At the PET-OMat-S (machine-learned potential) level, TiCo6Si6 in #191 shows an elastic constant C44 of 119.6 GPa, a highest zone-centre vibration of the computed cell of 489.1 cm⁻¹, a Poisson's ratio (Hill average) of 0.238, a longitudinal speed of sound in a polycrystal of 7.801 km/s, a transverse speed of sound in a polycrystal of 4.577 km/s and an elastic Debye temperature of 664.5 K.
According to MACE-MPA-0+D3(BJ) (machine-learned potential), the In3P2As(11-20) surface in #156 (thickness t = 4.2 Å) has a surface energy of 0.6 J/m2.
At the SevenNet-0 (machine-learned potential) level, Mg2ZnCd3O6 in #8 shows an energy of formation of -1.6 eV/atom.
At the PBE level, a (001) film of NiP2 (about 14 Å thick, with Se for the outermost P) shows a work function of 4.8 eV.
At the PBEsol level, the (11-20) surface of CdHgSe2 in P3m1 (6.5 Å film) shows an electron affinity of 4.3 eV.
According to PBEsol+D3(BJ), As at the Se position (site 2 of 3) in SnSSe in #156 (substituted fraction x = 1/12) (remark: doubtful: the moment doesn't fit the electron count, so bands are partly filled on this k-mesh) has a net spin moment of the cell of 0.776 μB and a largest spin moment on one atom of 0.220 μB.
According to PBE+D3(BJ), Se substituting for Te (site 2 of 3) in BiTe in P-3m1 (5.56% Se) has a lattice constant a of 4.405 Å, a lattice constant c of 23.67 Å, a mean distance from the doped site to its 6 nearest neighbours of 3.201 Å and a change in volume per atom of -1.042 %.
According to PBEsol, a two-dimensional (2D) nanosheet of BiSb3Se2Te3S has a mean distance to the nearest neighbour of 2.866 Å, a height between the outermost atoms of 7.199 Å, a lattice constant a of 4.120 Å, a lattice constant b of 7.139 Å, a mean distance from Te to its 3 nearest neighbours of 2.983 Å and a mean distance from S to its 3 nearest neighbours of 2.674 Å.
According to LDA, the (11-20) surface of Mo3CrN4 in P-6m2 (7.0 Å film) (remark: doubtful: it includes the strain energy of another functional's geometry) has a surface energy of 2.9 J/m2.
According to PBEsol, the AlBNAs(0 1 0) surface in #8 (thickness t = 3.9 Å) has a work function of 4.3 eV.
According to PBEsol, a neutral missing S atom in ReSTe in #119 (supercell of 24 atoms) (remark: doubtful) has a net spin moment of the cell of 0.351 μB and a largest spin moment on one atom of 0.248 μB.
According to PBEsol, a (100) surface slab of TiSe (thickness: approx. 10 Å) has a lattice constant a of 3.409 Å, a lattice constant b of 6.175 Å, a mean distance to the nearest neighbour of 2.490 Å and a height between the outermost atoms of 9.820 Å.
According to PBE, the Nb2W2Mo(1 0 0) surface in #12 (thickness t = 6.6 Å) has a density of states within about 0.2 eV of the Fermi level of 1.258 states/eV per atom.
At the LDA level, a two-dimensional (2D) nanosheet of orthorhombic MoO3 (2-layer slab) shows an ionization energy of 8.7 eV. Measurements on MoO3 (Pnma) find an ionisation energy of 9.5 eV.
According to PBE, the epsilon-Fe(0001) surface (thickness t = 9.6 Å) (remark: doubtful) has a density of states within about 0.2 eV of the Fermi level of 1.649 states/eV per atom.
According to r²SCAN, the IrNiGeSi(1 1 0) surface in #25 (thickness t = 9.1 Å) has a surface energy of 1.0 J/m2.
At the PBE+D3(BJ) level, a two-dimensional (2D) nanosheet of Ti2N2ClBr in #25 (2-layer slab) shows a mean distance to the nearest neighbour of 2.174 Å, a height between the outermost atoms of 13.40 Å and a mean spacing of the layers of 8.052 Å.
At the PBE level, Co6MoSi6 in #191 shows a lowest optical phonon at the zone centre (negative if imaginary) of -87.42 cm⁻¹.
At the optB88-vdW level, Co2B in #140 shows a density of states within about 0.2 eV of the Fermi level of 1.071 states/eV per atom, a spin polarisation near the Fermi level of -49.37 % and a largest spin moment on one atom of 0.880 μB. In the lab, it shows an ordered moment of 0.8 μB (tetragonal CuAl2-type, for Co).
At the rev-vdW-DF2 level, Sb at the Sn position in SnSi9 in #160 (substituted fraction x = 1/4) (remark: doubtful: it includes the strain energy of another functional's geometry) shows a substitution energy of 0.5 eV.
According to r²SCAN, the CoFe(0 0 1) surface in #74 (thickness t = 4.0 Å) (remark: doubtful: it includes the strain energy of another functional's geometry) has a surface energy of 2.5 J/m2.
According to PBEsol+D3(BJ), a two-dimensional (2D) nanosheet of 4H-CdI2 in #186 (1L nanosheet) has an electron affinity of 3.9 eV.
At the PBEsol level, Sc2Pd3Al3 in P-4m2 shows a density of states within about 0.4 eV of the Fermi level of 0.689 states/eV per atom.
According to WC, the PdSi(0 0 1) surface in #198 (thickness t = 9.8 Å) has a work function of 4.6 eV.